{"compound": "monoclinic VRh", "space_group": "No. 10", "method": "DFT-PBEsol", "atomic volume [A^3/atom]": 13, "experimental value": "VRh (P4/mmm): volume = 13.58 Å³/atom (diffraction)"}